{"compound": "In2Te5", "space_group": "C2/m, monoclinic", "observed": "In2Te5 (C2/c): volume = 35.19 Å³/atom (diffraction)", "method": "PET-OMAD-S+D3(BJ) (machine-learned potential)", "volume [Å³/atom]": 30.4}
{"compound": "Ni2TeSe3", "space_group": "R-3m, rhombohedral", "method": "r2SCAN+D3(BJ)", "volume [Å³/atom]": 20.2}
{"compound": "Rh2NiInB", "space_group": "P4/mmm, tetragonal", "method": "PET-OMat-S (machine-learned potential)", "volume [Å³/atom]": 13.5}
{"compound": "Y4Hf2As5P", "space_group": "Cm", "method": "r²SCAN", "volume [Å³/atom]": 22.4}
{"compound": "U2Ir2In", "space_group": "P4/mbm, tetragonal", "method": "r²SCAN", "remark": "doubtful", "volume [Å³/atom]": 21.2}
{"compound": "HfTi3N4", "space_group": "Pmmm, orthorhombic", "method": "PET-OMat-S (machine-learned potential)", "volume [Å³/atom]": 10.2}
{"compound": "TaW2", "space_group": "C2/m, monoclinic", "method": "PET-OMat-S (machine-learned potential)", "volume [Å³/atom]": 16.8}
{"compound": "Ce2Cu2O2TeS", "space_group": "Imma, orthorhombic", "method": "SevenNet-0 (machine-learned potential)", "volume [Å³/atom]": 17.8}
{"compound": "MnFe2PdCo2", "space_group": "P2/m", "method": "PBEsol", "volume [Å³/atom]": 12.1}
{"compound": "ZnInAsTe", "space_group": "R3m, rhombohedral", "method": "PET-OMat-S (machine-learned potential)", "volume [Å³/atom]": 29.7}
{"compound": "Cr3MnO8", "space_group": "Cm, monoclinic", "method": "r2SCAN+rVV10", "volume [Å³/atom]": 10.8}
{"compound": "HfTiS4", "space_group": "P21", "method": "SevenNet-l3i5 (machine-learned potential)", "volume [Å³/atom]": 18.6}
{"compound": "Au2ZnGeS4", "space_group": "Pmn21, orthorhombic", "method": "PET-OMAD-S (machine-learned potential)", "volume [Å³/atom]": 20.7}
{"compound": "NiSbAs", "space_group": "Pmn21, orthorhombic", "method": "LDA", "volume [Å³/atom]": 17.8}
{"compound": "Hf3ZrNi4Ga2Sb2", "space_group": "C2", "method": "HSE06", "volume [Å³/atom]": 17.6}
{"compound": "In5AlAs4Sb2", "space_group": "Pm", "method": "PET-OMAD-S (machine-learned potential)", "volume [Å³/atom]": 29.4}
{"compound": "YHf4Ru5", "space_group": "P4/mmm, tetragonal", "method": "PET-OMAD-S (machine-learned potential)", "volume [Å³/atom]": 16.9}
{"compound": "K5HBr4", "space_group": "I4/mmm, tetragonal", "method": "PET-OMat-S+D3(BJ) (machine-learned potential)", "volume [Å³/atom]": 33.7}
{"compound": "HfZrTaSe6", "space_group": "Cm, monoclinic", "method": "rVV10", "volume [Å³/atom]": 24.7}
{"compound": "Ba2Se3", "space_group": "I41md, tetragonal", "method": "PBEsol", "volume [Å³/atom]": 30.6}
{"compound": "MgYAl", "space_group": "P63/mmc, hexagonal", "method": "SOGGA", "volume [Å³/atom]": 22.2}
{"compound": "NbAu5", "space_group": "P2/m", "method": "MACE-MPA-0 (machine-learned potential)", "remark": "doubtful: it relaxed to a cell whose proportions differ from the given one's by over 8%", "volume [Å³/atom]": 18.1}
{"compound": "Y6Ru8BiSb", "space_group": "P2/m, monoclinic", "method": "PBEsol", "volume [Å³/atom]": 18.3}
{"compound": "CsPbBr3", "space_group": "Cmcm, orthorhombic", "observed": "CsPbBr3 (Pnma): volume = 39.83 Å³/atom (diffraction)", "method": "PBEsol", "volume [Å³/atom]": 37.2}
{"compound": "TiRh5Ga4", "space_group": "P4/mmm, tetragonal", "method": "PET-OMAD-S (machine-learned potential)", "volume [Å³/atom]": 13.6}
{"compound": "Cs2TaVCl12", "space_group": "P2/m, monoclinic", "method": "MACE-MPA-0 (machine-learned potential)", "volume [Å³/atom]": 35.0}
{"compound": "AgAuLiPO4", "space_group": "I-4, tetragonal", "method": "r²SCAN", "volume [Å³/atom]": 12.3}
{"compound": "AuTlS2", "space_group": "P4/mbm, tetragonal", "method": "r2SCAN+SOC", "volume [Å³/atom]": 25.1}
{"compound": "SrAl2TiO6", "space_group": "C2/c, monoclinic", "method": "rigid-ion Morse (force field)", "volume [Å³/atom]": 13.4}
{"compound": "Hf3VS4Se4", "space_group": "Pm, monoclinic", "method": "rVV10", "volume [Å³/atom]": 23.0}
{"compound": "Cd2Ge2PBi3", "space_group": "C2, monoclinic", "method": "PET-OMat-S (machine-learned potential)", "volume [Å³/atom]": 32.5}
{"compound": "Ta4Pd", "space_group": "P-1, triclinic", "method": "PBEsol", "volume [Å³/atom]": 17.1}